DFT results

Task: estimate the r²SCAN shifted to the HSE06 gap+SOC result for caesium tin iodide (CsSnI$_3$) (space group Pnma).
Answer: static refractive index n(0) 2.66, electronic contribution to the dielectric constant 7.06, refractive index at a wavelength of 589 nm 3.15, Δn(λ → ∞) 0.157, birefringence value (Δn) at λ = 589 nm 0.180 and threshold energy for direct absorption of 1 per micrometer 0.75 eV

Q: What does r²SCAN shifted to the HSE06 gap give for Ba2PN3 (space group P-1)?
A: The static refractive index n(0) is 2.22, the electronic contribution to the dielectric constant is 4.92, the refractive index at a wavelength of 589 nm is 2.32, the Δn(λ → ∞) is 0.178, the birefringence value (Δn) at λ = 589 nm is 0.234 and the Abbe value is 15.

Task: estimate the r²SCAN+rVV10 shifted to the HSE06 gap result for C$_{12}$H$_9$BrN$_4$O (space group P-1).
Answer: static refractive index n(0) 1.93, electronic contribution to the dielectric constant 3.73, refractive index at a wavelength of 589 nm 2.05, Δn(λ → ∞) 0.748, birefringence value (Δn) at λ = 589 nm 0.961 and threshold energy for direct absorption of 1 per micrometer 3.15 eV

Q: What does r²SCAN+U shifted to the HSE06 gap give for Ra$_2$Fe(HP$_2$O$_7$)(P$_2$O$_7$) (space group P1)?
A: The static refractive index n(0) is 1.69, the electronic contribution to the dielectric constant is 2.86, the refractive index at a wavelength of 589 nm is 1.71, the Δn(λ → ∞) is 0.029, the birefringence value (Δn) at λ = 589 nm is 0.031 and the Abbe value is 43.

Task: estimate the r²SCAN+rVV10 shifted to the HSE06 gap result for Zn$_3$I$_2$Cl$_4$ (space group P-4m2).
Answer: static refractive index n(0) 1.92, electronic contribution to the dielectric constant 3.70, refractive index at a wavelength of 589 nm 1.97, Δn(λ → ∞) 0.004, birefringence value (Δn) at λ = 589 nm 0.003 and Abbe value 26

Task: estimate the r²SCAN+rVV10 shifted to the HSE06 gap result for C$_6$H$_{12}$O$_6$ (space group P-1).
Answer: static refractive index n(0) 1.58, electronic contribution to the dielectric constant 2.50, refractive index at a wavelength of 589 nm 1.59, Δn(λ → ∞) 0.029, birefringence value (Δn) at λ = 589 nm 0.029 and Abbe value 80

Task: estimate the r²SCAN+rVV10 shifted to the HSE06 gap result for C$_4$H$_8$AgBF$_4$S$_2$ (space group P-1).
Answer: static refractive index n(0) 1.72, electronic contribution to the dielectric constant 2.94, refractive index at a wavelength of 589 nm 1.75, Δn(λ → ∞) 0.061, birefringence value (Δn) at λ = 589 nm 0.075 and Abbe value 32

Task: estimate the r²SCAN+rVV10 shifted to the HSE06 gap result for C$_9$H$_{15}$N$_3$O (space group P-1).
Answer: static refractive index n(0) 1.70, electronic contribution to the dielectric constant 2.89, refractive index at a wavelength of 589 nm 1.73, Δn(λ → ∞) 0.284, birefringence value (Δn) at λ = 589 nm 0.321 and Abbe value 30

Task: estimate the r²SCAN shifted to the HSE06 gap result for LiAg2US4 (lithium silver uranium sulfide) (space group No. 10).
Answer: static refractive index n(0) 2.96, electronic contribution to the dielectric constant 8.78, refractive index at a wavelength of 589 nm 3.60, Δn(λ → ∞) 0.438, birefringence value (Δn) at λ = 589 nm 0.800 and threshold energy for direct absorption of 1 per micrometer 1.15 eV

Task: estimate the r²SCAN shifted to the HSE06 gap result for Er(ClO$_4$)$_3$·H$_2$O (space group P-1).
Answer: static refractive index n(0) 1.62, electronic contribution to the dielectric constant 2.61, refractive index at a wavelength of 589 nm 1.63, Δn(λ → ∞) 0.015, birefringence value (Δn) at λ = 589 nm 0.015 and Abbe value 70

Q: What does r²SCAN shifted to the HSE06 gap give for LaInS3 (space group P21/m)?
A: The static refractive index n(0) is 2.62, the electronic contribution to the dielectric constant is 6.86, the refractive index at a wavelength of 589 nm is 2.84, the Δn(λ → ∞) is 0.092, the birefringence value (Δn) at λ = 589 nm is 0.142 and the threshold energy for direct absorption of 1 per micrometer is 2.36 eV.

Task: estimate the r²SCAN+rVV10 shifted to the HSE06 gap result for Cs$_2$NpCl$_4$F$_2$ (space group C2/m).
Answer: static refractive index n(0) 1.62, electronic contribution to the dielectric constant 2.63, refractive index at a wavelength of 589 nm 1.64, Δn(λ → ∞) 0.052, birefringence value (Δn) at λ = 589 nm 0.058 and Abbe value 51

Q: What does r²SCAN shifted to the HSE06 gap+SOC give for CaBiCuSe$_3$ (space group P2$_1$/m)?
A: The static refractive index n(0) is 3.22, the electronic contribution to the dielectric constant is 10.4, the refractive index at a wavelength of 589 nm is 3.94, the Δn(λ → ∞) is 0.148, the birefringence value (Δn) at λ = 589 nm is 0.372 and the threshold energy for direct absorption of 1 per micrometer is 1.38 eV.

Q: What does r²SCAN shifted to the HSE06 gap+SOC give for Fr$_4$KLiGa$_2$F$_{12}$ (space group R-3m)?
A: The static refractive index n(0) is 1.53, the electronic contribution to the dielectric constant is 2.34, the refractive index at a wavelength of 589 nm is 1.54, the Δn(λ → ∞) is 0.001, the birefringence value (Δn) at λ = 589 nm is 0.000 and the Abbe value is 85.

Task: estimate the r²SCAN+rVV10 shifted to the HSE06 gap result for C$_{13}$H$_{10}$BF$_2$N$_3$ (space group Cc).
Answer: static refractive index n(0) 2.04, electronic contribution to the dielectric constant 4.16, refractive index at a wavelength of 589 nm 2.58, Δn(λ → ∞) 0.691, birefringence value (Δn) at λ = 589 nm 1.347 and threshold energy for direct absorption of 1 per micrometer 2.38 eV

Q: What does r²SCAN shifted to the HSE06 gap give for IGZO (ZnInGaO$_4$) (space group R3m)?
A: The static refractive index n(0) is 1.92, the electronic contribution to the dielectric constant is 3.68, the refractive index at a wavelength of 589 nm is 1.96, the Δn(λ → ∞) is 0.013, the birefringence value (Δn) at λ = 589 nm is 0.011 and the Abbe value is 24.
When ZnInGaO4 (phase not stated) is measured, the electronic permittivity is 3.6.

Q: What does r²SCAN shifted to the HSE06 gap+SOC give for BiGaAl$_2$O$_6$ (space group C2/c)?
A: The static refractive index n(0) is 1.98, the electronic contribution to the dielectric constant is 3.91, the refractive index at a wavelength of 589 nm is 2.05, the Δn(λ → ∞) is 0.110, the birefringence value (Δn) at λ = 589 nm is 0.106 and the Abbe value is 19.

Task: estimate the r²SCAN+rVV10 shifted to the HSE06 gap result for RaMg$_2$As$_2$ (space group P-3m1).
Answer: static refractive index n(0) 2.83, electronic contribution to the dielectric constant 8.02, refractive index at a wavelength of 589 nm 3.48, Δn(λ → ∞) 0.085, birefringence value (Δn) at λ = 589 nm 0.219 and threshold energy for direct absorption of 1 per micrometer 1.93 eV

Q: What does r²SCAN shifted to the HSE06 gap+SOC give for cubic lithium iodide?
A: The static refractive index n(0) is 2.03, the electronic contribution to the dielectric constant is 4.10, the refractive index at a wavelength of 589 nm is 2.09, the Abbe value is 24, the threshold energy for direct absorption of 1 per micrometer is 5.09 eV and the calculated absorption threshold measured from the band-gap energy is 0.12 eV.
Experiment gives it a refractive index of 1.955 (at 589 nm, 298 K) and an electronic permittivity of 3.8 (tabulated).

Task: estimate the r²SCAN+rVV10 shifted to the HSE06 gap result for C5H5AgN2O4 (space group C2/c, #15).
Answer: static refractive index n(0) 1.79, electronic contribution to the dielectric constant 3.19, refractive index at a wavelength of 589 nm 1.83, Δn(λ → ∞) 0.343, birefringence value (Δn) at λ = 589 nm 0.381 and Abbe value 27

Q: What does r²SCAN+rVV10 shifted to the HSE06 gap give for MgCl$_2$·10H$_2$O (space group C2/m)?
A: The static refractive index n(0) is 1.53, the electronic contribution to the dielectric constant is 2.34, the refractive index at a wavelength of 589 nm is 1.54, the Δn(λ → ∞) is 0.032, the birefringence value (Δn) at λ = 589 nm is 0.033 and the Abbe value is 64.

Q: What does r²SCAN+rVV10 shifted to the HSE06 gap give for InPu$_2$Cl$_6$ (space group P-31m)?
A: The static refractive index n(0) is 2.46, the electronic contribution to the dielectric constant is 6.06, the refractive index at a wavelength of 589 nm is 2.01, the Δn(λ → ∞) is 1.285, the birefringence value (Δn) at λ = 589 nm is 0.297 and the threshold energy for direct absorption of 1 per micrometer is 0.68 eV.

Task: estimate the r²SCAN+rVV10 shifted to the HSE06 gap result for SrCaAuBi (space group F-43m).
Answer: static refractive index n(0) 5.55, electronic contribution to the dielectric constant 30.8, refractive index at a wavelength of 589 nm 3.56, threshold energy for direct absorption of 1 per micrometer 0.60 eV, calculated absorption threshold measured from the band-gap energy 0.17 eV and threshold energy for direct absorption of 10 per micrometer 0.81 eV

Task: estimate the r²SCAN shifted to the HSE06 gap+SOC result for Li$_2$PbHfF$_8$ (space group I-4).
Answer: static refractive index n(0) 1.62, electronic contribution to the dielectric constant 2.61, refractive index at a wavelength of 589 nm 1.63, Δn(λ → ∞) 0.013, birefringence value (Δn) at λ = 589 nm 0.013 and Abbe value 52

Task: estimate the r²SCAN+rVV10 shifted to the HSE06 gap result for TlLaSeS (space group R3m).
Answer: static refractive index n(0) 2.63, electronic contribution to the dielectric constant 6.92, refractive index at a wavelength of 589 nm 2.86, Δn(λ → ∞) 0.005, birefringence value (Δn) at λ = 589 nm 0.007 and threshold energy for direct absorption of 1 per micrometer 2.98 eV

Q: What does r²SCAN shifted to the HSE06 gap+SOC give for Ba4BiSbO (space group Cmcm)?
A: The static refractive index n(0) is 2.97, the electronic contribution to the dielectric constant is 8.85, the refractive index at a wavelength of 589 nm is 3.43, the Δn(λ → ∞) is 0.142, the birefringence value (Δn) at λ = 589 nm is 0.352 and the threshold energy for direct absorption of 1 per micrometer is 0.84 eV.

Task: estimate the r²SCAN+rVV10 shifted to the HSE06 gap result for K3Mg2USe6 (potassium magnesium uranium selenide) (space group No. 12).
Answer: static refractive index n(0) 2.32, electronic contribution to the dielectric constant 5.39, refractive index at a wavelength of 589 nm 2.55, Δn(λ → ∞) 0.141, birefringence value (Δn) at λ = 589 nm 0.245 and threshold energy for direct absorption of 1 per micrometer 2.49 eV

Q: What does r²SCAN shifted to the HSE06 gap give for K$_3$CuPd$_2$F$_9$ (space group C2/m)?
A: The static refractive index n(0) is 1.82, the electronic contribution to the dielectric constant is 3.33, the refractive index at a wavelength of 589 nm is 1.94, the Δn(λ → ∞) is 0.066, the birefringence value (Δn) at λ = 589 nm is 0.068 and the Abbe value is 7.8.

Task: estimate the r²SCAN+rVV10 shifted to the HSE06 gap result for Sn$_2$Sb$_2$Te$_5$ (space group P-3m1).
Answer: static refractive index n(0) 6.74, electronic contribution to the dielectric constant 45.4, refractive index at a wavelength of 589 nm 3.84, Δn(λ → ∞) 0.486, birefringence value (Δn) at λ = 589 nm 0.430 and threshold energy for direct absorption of 1 per micrometer 0.54 eV

Q: What does r²SCAN+rVV10 shifted to the HSE06 gap give for Na$_3$Pr$_2$NdSe$_6$ (space group C2/m)?
A: The static refractive index n(0) is 2.40, the electronic contribution to the dielectric constant is 5.75, the refractive index at a wavelength of 589 nm is 2.58, the Δn(λ → ∞) is 0.136, the birefringence value (Δn) at λ = 589 nm is 0.183 and the threshold energy for direct absorption of 1 per micrometer is 3.23 eV.

Task: estimate the r²SCAN+rVV10 shifted to the HSE06 gap result for SrMg$_2$Br$_6$ (space group P-31m).
Answer: static refractive index n(0) 1.80, electronic contribution to the dielectric constant 3.26, refractive index at a wavelength of 589 nm 1.84, Δn(λ → ∞) 0.007, birefringence value (Δn) at λ = 589 nm 0.008 and Abbe value 36

Task: estimate the r²SCAN+rVV10 shifted to the HSE06 gap result for silver zinc iodide (Ag$_2$ZnI$_4$) (space group I-42m).
Answer: static refractive index n(0) 2.12, electronic contribution to the dielectric constant 4.49, refractive index at a wavelength of 589 nm 2.21, Δn(λ → ∞) 0.001, birefringence value (Δn) at λ = 589 nm 0.002 and Abbe value 16